DFT results

MgCdZnSe3(11-20) slab (P3m1, No. 156), 8.3 Å film by PBEsol → calculated smallest direct gap 1.891 eV
Y2CN2O2 (P-3m1), (11-20) surface, 9.2 Å film by PBEsol → calculated smallest direct gap 3.165 eV
In3Ga3SeTe5 (Cm, No. 8) by r2SCAN+D4 → calculated smallest direct gap 1.135 eV
SrMg2CrN4(010) slab (Pmn21, No. 31), 11.2 Å film by HISS → calculated smallest direct gap 3.175 eV
CsScS2 (R3m) by PBEsol → calculated smallest direct gap 2.199 eV
Cu2SiTe3(010) slab (Cc, No. 9), 18.7 Å film by HSE06 → calculated smallest direct gap 0.908 eV
BiSF (P63mc), (11-20) surface, 6.0 Å film by HISS → calculated smallest direct gap 3.607 eV
SnTeS4 (P2/m, No. 10) by r2SCAN+D3(BJ)-ATM → calculated smallest direct gap 1.305 eV
Ba2SiO2S2 (P21/m, No. 11) by HSE12s → calculated smallest direct gap 4.492 eV
Sr2Cu2ZnO2S2 (I4/mmm, No. 139) by HSE06 → calculated smallest direct gap 2.371 eV
CsAu2P(010) slab (Cmcm, No. 63), 14.4 Å film by HSE12s → calculated smallest direct gap 1.634 eV
CuAlSe2(11-20) slab (R3m, No. 160), 11.9 Å film by r2SCAN+rVV10 → calculated smallest direct gap 1.074 eV; vs expt.: bulk CuAlSe2 (I-42d): band gap 2.67 eV (295 K)
HgS (Pmmn, No. 59) by HSE06 → calculated smallest direct gap 0.754 eV; vs expt.: HgS (P3121): band gap 2.0 eV (red form)
Mg2CdHgSe4 (Cm), (010) surface, 4.3 Å film by r2SCAN → calculated smallest direct gap 2.573 eV
Y2BiSbO8(010) slab (Cmmm, No. 65), 3.6 Å film by mTASK → calculated smallest direct gap 1.579 eV
double perovskite LiLa2SbO6(010) slab, 8.6 Å film by optPBE-vdW → calculated smallest direct gap 2.503 eV
orthorhombic LaYO3(001) slab, 11.7 Å film by HSE06 → calculated smallest direct gap 4.379 eV
RbIO2F2(100) slab (Pca21, No. 29), 4.2 Å film by HSE06 → calculated smallest direct gap 5.901 eV
Rb2AgBiCl6 (I4/m, No. 87) by HSE06 → calculated smallest direct gap 4.054 eV
Cd5S4Te(100) slab (I-4m2, No. 119), 8.5 Å film by HSE06 → calculated smallest direct gap 1.798 eV; vs expt.: CdS0.8Te0.2 (alloy, wurtzite, P63mc): optical gap 2.0 eV (film, direct allowed transition, optical transmission)
CdSn4Se5 (I4/m), (100) surface, 9.3 Å film by HSE06 (remark: doubtful: the cells may differ in a second way, such as a distortion that only some of them made, so their differences needn't come from the stated change) → calculated smallest direct gap 1.536 eV
GaAl2As3(010) slab (Cmc21, No. 36), 10.4 Å film by HSEsol → calculated smallest direct gap 2.036 eV
Ca2CdO3 (Immm, No. 71) by PBEsol → calculated smallest direct gap 2.637 eV
RaPbTeO6(11-20) slab (P312, No. 149), 8.3 Å film by r2SCAN+rVV10 (remark: doubtful: the cell isn't fully relaxed) → calculated smallest direct gap 1.833 eV